Crystal; Space group; Case; Functional; Remark; Result; lab value
CaBe(CO3)2; C2221; (001)-oriented surface; r²SCAN; -; surface energy 0.6 J/m²; -
In2GeSe5; Cmce; -; r²SCAN+rVV10; -; average volume per atom 28 Å^3/atom; -
MgMnScO4; P212121; -; r²SCAN+U; the magnetic order is undecided; "highest magnetic moment on any atom 4.02 μB; μ_0M 0.59 T; energy gain of the FM state over the most stable alternative spin configuration 1 meV per magnetic atom"; -
Hf2O3Se; P21/m; -; r²SCAN+rVV10; -; ΔE_f -3.2 eV/atom; -
MgV3Si2O8; R-3m; -; r²SCAN+U; -; average volume per atom 10 Å^3/atom; -
MnRhGe; P63/mmc; (10-12)-oriented surface; r²SCAN; -; surface energy 1.2 J/m²; -
Ag2CuF6; P21/c; -; PBE0; -; magnetization M 0.0 μB per atom; -
Ta2VN5; C2/m; -; r²SCAN; -; calculated E_g 0.0 eV; -
Sr3(AsO4)2; R-3m; -; r²SCAN+rVV10; -; "crystallographic density D_x 5.04 g cm⁻³; decomposition energy (negative if stable) -174 meV per atom; cohesion energy 5.26 eV/atom"; -
Ga2MoO5; C2/m; -; r²SCAN; -; "highest magnetic moment on any atom 0.88 μB; μ_0M 0.00 T; absolute value of the spin polarization at E_F 0.00 %"; -
WGaSi; P3212; -; r²SCAN; -; ΔE_f -0.1 eV/atom; -
AcPdO3; Pnma; -; r²SCAN; -; first-step O2 uptake by mass 3.5 %; -
LaBiPdS5; P21; -; r²SCAN+rVV10; -; "crystallographic density D_x 5.81 g cm⁻³; decomposition energy (negative if stable) 49 meV per atom; cohesion energy 4.36 eV/atom"; -
CrRuAl3; I4mm; -; r²SCAN; -; average volume per atom 14 Å^3/atom; -
beta-AgVO3; Cm; nonmagnetic calculation; r²SCAN+U+rVV10; -; ΔE_f -1.7 eV/atom; -
ErFe3B2; P6/mmm; -; r²SCAN; 4f moments left out; "highest magnetic moment on any atom 2.23 μB; μ_0M 0.00 T; absolute value of the spin polarization at E_F 0.00 %; energy gain of the FM state over the most stable alternative spin configuration -14 meV per magnetic atom"; -
Cu4Ti3O8; P2/c; -; r²SCAN; -; average volume per atom 12 Å^3/atom; -
NiGe; P63/mmc; -; the learned potential PET-OMATPES, at its own relaxed structure and not DFT's; -; "V_0 (MLIP-relaxed structure) 13.54 Å^3/atom; MLIP formation energy (MLIP-relaxed structures) -0.172 eV/atom; ΔE_MLIP vs. competing phases (all phases MLIP-relaxed) 83 meV per atom"; NiGe (Pnma): volume 13.40 Å³/atom (diffraction)
Fe2HfO5; Cmcm; -; r²SCAN; -; "highest magnetic moment on any atom 3.78 μB; μ_0M 0.00 T; energy gain of the FM state over the most stable alternative spin configuration -148 meV per magnetic atom"; -
MnSnO3; R3c; -; r²SCAN; -; "crystallographic density D_x 6.27 g cm⁻³; decomposition energy (negative if stable) 42 meV per atom; cohesion energy 4.87 eV/atom"; -
Ti17CrAl6; Amm2; -; r²SCAN; -; "crystallographic density D_x 4.30 g cm⁻³; decomposition energy (negative if stable) 20 meV per atom; cohesion energy 4.63 eV/atom; N(E_F) 0.45 per eV per atom"; -
HfTi2Mn8Zn; Cm; (111) surface; r²SCAN; -; surface energy 2.0 J/m²; -
AgPt2S3; C2/m; -; r²SCAN; -; calculated minimum direct band gap 0.24 eV; -
Fe6Ga2B; Pnnm; -; revTPSS; -; ΔE_f -0.1 eV/atom; -
TlCd5O(OH)6F5; Pm; -; r²SCAN+rVV10; -; K_0 96 GPa; -
LiNbFeGa; F-43m; double counting: fixed, bands: r2scan, kelvin: 600; r²SCAN+DMFT at 600 K with a fixed double counting; -; relative DMFT spectral weight of the magnetic ions at the poorer gap edge (taken as 0 for no gap or a gap set by a wide band) 0.00 %; -
In2V2Te5; P3m1; -; r²SCAN+rVV10; the magnetic order is undecided; magnetization M 0.0 μB per atom; -
Ru2Ag3As5; Cmc21; -; r²SCAN+rVV10; -; average volume per atom 18 Å^3/atom; -
TiRu3B2; C2/m; -; r²SCAN; -; average volume per atom 11 Å^3/atom; -
Ta3CN; R3m; -; r²SCAN; -; magnetization M 0.0 μB per atom; -
CoPtBe2; Fm-3m; -; r²SCAN; -; "highest magnetic moment on any atom 1.00 μB; μ_0M 0.00 T; absolute value of the spin polarization at E_F 0.00 %; energy gain of the FM state over the most stable alternative spin configuration -45 meV per magnetic atom"; -
Cr(NH3)4ICl2; C2/m; -; HSE; -; calculated minimum direct band gap 4.21 eV; -